| Crystal | Symmetry | Theory | Remark | Result | measured |
|---|---|---|---|---|---|
| PtZn2Si | P6_3/mmc | DFT (LDA) | doubtful: it includes the strain energy of another functional's geometry | formation energy -0.34 eV/atom | - |
| Mg3Pd4Ga2 | P-3m1 | revTPSS | - | calculated band gap 0.00 eV | - |
| Ag | Fm-3m | MACE-MPA-0 (machine-learned potential) | - | volume 18.0 Å³/atom | volume = 16.87 Å³/atom (diffraction) |
| Ba3Pb5O8 | I4mm | DFT (LDA) | doubtful: it relaxed to a cell whose proportions differ from the given one's by over 8% | hole mass (harmonic mean over directions) 3.219 m_e | - |